DFT results

PET-MAD-S 1.6 (machine-learned potential) run on GeMgN2 (P3m1, No. 156) finished: atomic volume = 12.0 Å³ per atom
r²SCAN run on P2TiV (Imm2, No. 44), +2.4% equibiaxial strain in (010) finished: D(E) averaged from about 0.2 eV below to about 0.2 eV above EF = 0.519 states/eV per atom, ⟨vF⟩ = 2.162 10⁵ m/s, spin polarisation near the Fermi level = -29.73 %, maximum local spin moment = 0.664 Bohr magnetons, total energy per atom referenced to zero strain = 12.37 meV/atom, average in-plane stress (tensile positive) = 5.654 GPa
revPBE run on O4SnTi (Pnc2, No. 30) (remark: doubtful: it includes the strain energy of another functional's geometry) finished: E_f = -2.12 eV/atom
r²SCAN run on Sc2InAlO6 (R3), at 2 GPa finished: εs = 14.8
PBEsol run on LiEuHfWO6 (F-43m) finished: atomic volume = 12.6 Å³ per atom
Stillinger-Weber (force field) run on Cd2S2SeZn (P3m1, No. 156), +2.25% equibiaxial strain in (0001), other strain components zero finished: total energy per atom referenced to zero strain = 12.16 meV/atom, average in-plane stress (tensile positive) = 3.470 GPa
PET-OMAD-S (machine-learned potential) run on Cd3SSeTe (P3m1), -1% biaxial strain in the (11-20) plane finished: atomic volume = 28.6 Å³ per atom
r²SCAN run on FeBi (Cmcm) (remark: not the ground state) finished: magnetic moment = 0.00 μ_B/atom
LDA run on FeMnNiPt (Pmmm, No. 47), +2.4% equibiaxial strain in (001) finished: atomic volume = 12.0 Å³ per atom
PET-OMat-S (machine-learned potential) run on GeP4Si2 (P2_1/m, No. 11), +2.4% equibiaxial strain in (100) finished: atomic volume = 23.1 Å³ per atom
rigid-ion Morse (force field) run on ilmenite-type MgO3Si, -2% equibiaxial strain in (0001) finished: total energy per atom referenced to zero strain = 11.76 meV/atom, average in-plane stress (tensile positive) = -10.58 GPa
PET-MAD-S 1.6 (machine-learned potential) run on WTiSi4 (C2/m) finished: polycrystalline shear modulus in the Voigt-Reuss-Hill approximation = 133.0 GPa, aggregate Young's modulus Y (VRH) = 311.2 GPa
MEAM (force field) run on L1₁-ordered CuPt, +0.5% equibiaxial strain in (0001) finished: total energy per atom referenced to zero strain = 0.675 meV/atom, average in-plane stress (tensile positive) = 1.540 GPa
PBE run on Y2TaNbO8 (C2), +1% biaxial strain in the (001) plane (remark: doubtful) finished: average electron effective mass = 3.49 m_e
MACE-MPA-0 (machine-learned potential) run on Co2Fe2Ni3Pd (Pmm2, No. 25) finished: E_f = -0.03 eV/atom
GW (G0W0@PBE) run on ordered In0.75Al0.25N (P3m1, No. 156) finished: calculated band gap = 0.72 eV
PBEsol run on AuLiS2 (P1, No. 1) (remark: doubtful: it includes the strain energy of another functional's geometry) finished: E_f = -0.41 eV/atom
PBE run on ordered AlP0.5As0.5 (P-4m2, No. 115), under uniaxial strain of +2% in the [110] direction finished: calculated minimum direct band gap = 1.422 eV
LDA run on h-MgO (P63/mmc), started as P63/mmc finished: εs = 6.7 [experiment: MgO (phase not stated): static permittivity 9.65 (298 K, 10 kHz to 1 MHz)]
r2SCANh run on Cs2Cu2TiSe4 (P42/mcm), at 1.5 GPa finished: calculated band gap = 2.15 eV
mBJ run on Al2SiO5 (Pnnm), -2.25% biaxial strain in the (001) plane finished: average electron effective mass = 0.49 m_e
r2SCAN+D3(BJ) run on Ba2C (R-3m, No. 166), at the lattice parameters of Ba2N finished: mean nearest-neighbour distance = 2.780 Å, mean C-site bond distance (CN = 6) = 2.780 Å
HSE06 run on GeSe, free-standing 2D crystal (remark: doubtful) finished: ionisation energy = 6.60 eV
PET-OMAD-S (machine-learned potential) run on NbNiSi (F-43m, No. 216), at 4.5 GPa finished: atomic volume = 14.4 Å³ per atom
vdW-DF-C09 run on AuSn4 (Ccce, No. 68) finished: E_f = -0.11 eV/atom [experiment: AuSn4 (phase not stated): formation enthalpy -9.25 kcal/mol, or -0.0802 eV/atom (298.15 K)]
PBEsol run on Pd2Si2Y (I4/mmm, No. 139) finished: D(E) averaged from about 0.2 eV below to about 0.2 eV above EF = 0.499 states/eV per atom, intraband plasma frequency ωp (isotropic average) = 5.415 eV, in-plane Drude plasma frequency = 4.599 eV, c-axis Drude plasma frequency = 6.758 eV, direction-averaged ρλ = 11.03 10⁻¹⁶ Ω m², basal-plane ρλ = 14.48 10⁻¹⁶ Ω m²
PET-OMat-S (machine-learned potential) run on GeSiO4 (P21), -0.5% biaxial strain in the (001) plane (remark: without LO-TO splitting) finished: maximum zone-center phonon frequency (no LO-TO splitting) = 1132 cm-1
PBEsol run on cubic perovskite CsCdBr3 (Pm-3m) finished: E_f = -1.39 eV/atom [experiment: CsCdBr3 (P63/mmc): formation enthalpy -743 kJ/mol (powder, 298.1 K, solution calorimetry)]
rev-vdW-DF2 run on ordered Ge0.25Si0.75C (Pmm2, No. 25) finished: lattice parameter a = 3.147 Å, b-axis length = 6.497 Å, length of lattice vector c = 5.530 Å, density = 3.010 g/cm3, mean nearest-neighbour distance = 1.717 Å
PBEsol run on HgS (P6_3mc, No. 186), -0.5% equibiaxial strain in (10-10) finished: length of lattice vector c = 13.53 Å, density = 7.595 g/cm3, mean nearest-neighbour distance = 2.545 Å, min. S–1NN distance = 2.544 Å, maximum first-shell bond length around sulfur = 2.554 Å, (10-10) out-of-plane strain = 0.601 % [experiment: unstrained HgS (trigonal, red, P3121): density 8.1 g/cm³ (293 K)]
r²SCAN run on MoN2Sn (R-3m, No. 166), at 7.5 GPa finished: D(E) averaged from about 0.2 eV below to about 0.2 eV above EF = 0.609 states/eV per atom, ⟨vF⟩ = 4.293 10⁵ m/s
PBEsol run on Ge2Si (P3m1, No. 156), under uniaxial strain of -0.75% in the [11-20] direction finished: mean transverse strain ε_trans = 0.155 %